Calculated properties

Experiment gives unstrained FeCl2 (R-3m) a volume of 21.91 Å³/atom (diffraction).
Q: What does PET-OMat-S (machine-learned potential) give for ferrous chloride (P4₂/mnm, tetragonal) (-2.4% biaxial strain in the (001) plane) (remark: not the ground state)?
A: The volume is 20.7 Å³ per atom.

Q: What does GFN1-xTB (tight binding) give for Ni4GeSi3 (Pm) (+3% biaxial strain in the (001) plane) (remark: doubtful: it relaxed to a cell whose proportions differ from the given one's by over 8%)?
A: The volume is 14.1 Å³ per atom.

When unstrained LiNbO3 (R3c) is measured, the volume is 10.63 Å³/atom (293 K, diffraction).
Task: estimate the SevenNet-0 (machine-learned potential) result for ferroelectric lithium niobate (+1.6% uniaxial strain along [11-20]).
Answer: volume 11.2 Å³ per atom

Measurements on unstrained HfSiO4 (I41/amd) find a volume of 10.73 Å³/atom (diffraction).
Q: What does PET-MAD-S 1.6 (machine-learned potential) give for HfSiO4 (R-3m) (+0.75% biaxial strain in the (0001) plane)?
A: The volume is 23.0 Å³ per atom.

Q: What does DFT-PBE give for InAg (P3̄m1, trigonal) (+1% biaxial strain in the (0001) plane)?
A: The volume is 22.3 Å³ per atom.

Q: What does r2SCAN+rVV10 give for W₂NbTiS₄Se₄ (P6̄m2, hexagonal)?
A: The volume is 20.0 Å³ per atom.

When unstrained MoSi2 (I4/mmm) is measured, the volume is 13.42 Å³/atom (diffraction).
Q: What does CHGNet 0.3.0 (machine-learned potential) give for α-molybdenum disilicide (I4/mmm, tetragonal) (-1% biaxial strain in the (110) plane)?
A: The volume is 13.5 Å³ per atom.

Q: What does rigid-ion Morse (force field) give for MgZn2O3 (P63mc) (at 6 GPa)?
A: The volume is 11.3 Å³ per atom.

Q: What does DFT-PBEsol give for Li8HfO6 (R-3) (-1.2% biaxial strain in the (11-20) plane)?
A: The volume is 8.6 Å³ per atom.

Q: What does DFT-r2SCAN give for ordered AlP₀.₂₅As₀.₇₅ (P4̄3m, cubic)?
A: The volume is 22.2 Å³ per atom.

Experimentally, SiC (R3m) has a volume of 10.33 Å³/atom (diffraction).
Q: What does Tersoff (force field) give for 4H-silicon carbide (started as P63mc)?
A: The volume is 10.4 Å³ per atom.

When CdS (F-43m) is measured, the volume is 24.81 Å³/atom (diffraction).
Task: estimate the DFT (LDA) result for cubic cadmium sulfide (F4̄3m, cubic).
Answer: volume 24.1 Å³ per atom

Q: What does DFT-r2SCAN give for BiMnNa (P4/nmm, tetragonal) (+1.5% biaxial strain in the (110) plane)?
A: The volume is 26.7 Å³ per atom.

Q: What does DFT-PBEsol give for CdCs₂SeSO₆ (R3m, rhombohedral)?
A: The volume is 17.9 Å³ per atom.

In the lab, unstrained MgO (Fm-3m) shows a volume of 9.35 Å³/atom (300 K, diffraction).
Task: estimate the rigid-ion Morse (force field) result for magnesium oxide (-0.8% uniaxial strain along [111]).
Answer: volume 9.5 Å³ per atom

Measurements on unstrained Nb2O5 (C2/c) find a volume of 11.91 Å³/atom (diffraction).
Q: What does SevenNet-0 (machine-learned potential) give for Nb2O5 (Pmm2) (-1% biaxial strain in the (010) plane)?
A: The volume is 12.9 Å³ per atom.

Q: What does PET-OMAD-S (machine-learned potential) give for WMoRu6 (P-6m2) (-1.5% uniaxial strain along [1-100])?
A: The volume is 13.7 Å³ per atom.

Q: What does PET-OMat-S (machine-learned potential) give for Ni3Cd3AlAs (Pmm2) (at 5 GPa)?
A: The volume is 15.4 Å³ per atom.

In experiments on ScN (Fm-3m), the volume is 10.94 Å³/atom (diffraction).
Q: What does AM05 give for rock-salt scandium nitride (Fm3̄m, cubic)?
A: The volume is 11.2 Å³ per atom.

Task: estimate the SevenNet-l3i5 (machine-learned potential) result for RuMnLaSi₂ (I4̄m2, tetragonal) (-1.5% uniaxial strain along [100]).
Answer: volume 17.6 Å³ per atom

Q: What does DFT-PBE give for ordered Mg₀.₂₅Cd₀.₇₅O (Pm3̄m, cubic)?
A: The volume is 12.9 Å³ per atom.

As measured, SrTiO3 (Pm-3m) has a volume of 11.91 Å³/atom (diffraction).
Task: estimate the BLYP result for cubic strontium titanate (Pm3̄m, cubic).
Answer: volume 12.6 Å³ per atom

When GaAs (F-43m) is measured, the volume is 22.59 Å³/atom (diffraction).
Task: estimate the PET-OMAD-S (machine-learned potential) result for SC16 gallium arsenide.
Answer: volume 20.9 Å³ per atom

Q: What does RPBE give for Ni₃RuSi₈ (Cmmm, orthorhombic)?
A: The volume is 14.2 Å³ per atom.